First-principles data

HSE06 hybrid DFT run on Au2HPS4 in P1, on the lattice of Ag2HPS4 finished: calculated energy band gap = 2.02 eV
HSE06 hybrid DFT run on B5N4P in I-4 finished: calculated energy band gap = 4.34 eV
optB88-vdW run on Ga2In2P3Sb in Cmm2 finished: calculated energy band gap = 0.00 eV
DFT-LDA run on iron monoboride (FeB) in P-6m2, +2.25% biaxial strain parallel to (11-20) finished: calculated energy band gap = 0.00 eV; vs measured: unstrained FeB (Pnma): band gap = 0 eV (a metal, no gap)
HSE06 hybrid DFT run on CuInSc in F-43m, using the ScZnIn cell parameters finished: calculated energy band gap = 0.00 eV
HSE06 hybrid DFT run on AgAuCu4 in F-43m finished: calculated energy band gap = 0.00 eV
HSE06 hybrid DFT run on Au3S3TaTe in R3m finished: calculated energy band gap = 1.51 eV
HSE06 hybrid DFT run on Mo2Nb3Ru in P4/mmm, using the V3Mo2Ru cell parameters finished: calculated energy band gap = 0.00 eV
PBE0 run on HScSe in P-6m2, using the ScSH cell parameters finished: calculated energy band gap = 1.98 eV
DFT (PBEsol) run on BaBr2O2SrZn in Cm finished: calculated energy band gap = 3.68 eV
GW (G0W0 from HSE06) run on Cd2HgSTe2 in Imm2 finished: calculated energy band gap = 0.99 eV
SCAN+rVV10 run on CdCs2Na2P2 in R-3m finished: calculated energy band gap = 1.16 eV
HISS run on KO4Se in P-1 finished: calculated energy band gap = 7.11 eV
HSE06 hybrid DFT run on wurtzite indium phosphide, +1.5% strain applied along the [1-100] axis finished: calculated energy band gap = 1.37 eV; vs measured: InP (P63mc): band gap = 1.42 eV (nanostructure, 300 K, photoluminescence)
HSE06 hybrid DFT run on Ca4O5Sr in I4/m finished: calculated energy band gap = 5.17 eV
TM run on Ag2MgO4Si in C2/m finished: calculated energy band gap = 1.12 eV
HSE06 hybrid DFT run on BiInO2S in P4mm, using the BiGaO2S cell parameters finished: calculated energy band gap = 2.68 eV
HSE06 hybrid DFT run on GeMoSi in P3_212, +1.5% biaxial strain parallel to (0001) finished: calculated energy band gap = 0.50 eV
DD-r2SCANH run on AlGaN2 in R3m, +1% strain applied along the [11-20] axis finished: calculated energy band gap = 4.54 eV
DFT (PBEsol) run on Mo3N4Ru in P-3m1 finished: calculated energy band gap = 0.00 eV
TASK run on AsHSi in P3m1, using the SiPH cell parameters finished: calculated energy band gap = 2.56 eV
PBEsol+D3(BJ) run on InAl2As2Bi in P3m1 finished: calculated energy band gap = 0.00 eV
AM05 run on Ge2HfO8Pb in C2/m finished: calculated energy band gap = 0.93 eV
HSE06 hybrid DFT run on BeSeTe3Zn3 in Amm2 finished: calculated energy band gap = 2.11 eV
HSE06 hybrid DFT run on HgTe3Zn2 in I2_12_12_1 finished: calculated energy band gap = 0.39 eV
DSH run on CaCl2 in Fm-3m finished: calculated energy band gap = 8.03 eV; vs measured: CaCl2 (Pnnm): band gap = 10.5 eV (single crystal, XPS and quantum yield)
HSE12 run on AuLuY2Zn2 in P-3m1 finished: calculated energy band gap = 0.00 eV
HSE06 hybrid DFT run on GaGeKS2Se2 in C2 finished: calculated energy band gap = 3.35 eV
HSE06 hybrid DFT run on Br4ClILa2 in Amm2, +3.6% [010]/[100] shear strain finished: calculated energy band gap = 3.42 eV
optB86b-vdW run on B2Ga3P3Sb2 in R3m, +1% biaxial strain parallel to (0001) finished: calculated energy band gap = 0.00 eV
r2SCANh run on BCNa in P6_3/mmc, -1.5% biaxial strain parallel to (0001) finished: calculated energy band gap = 1.75 eV
DFT (PBEsol) run on HfNTa in Cmmm finished: calculated energy band gap = 0.00 eV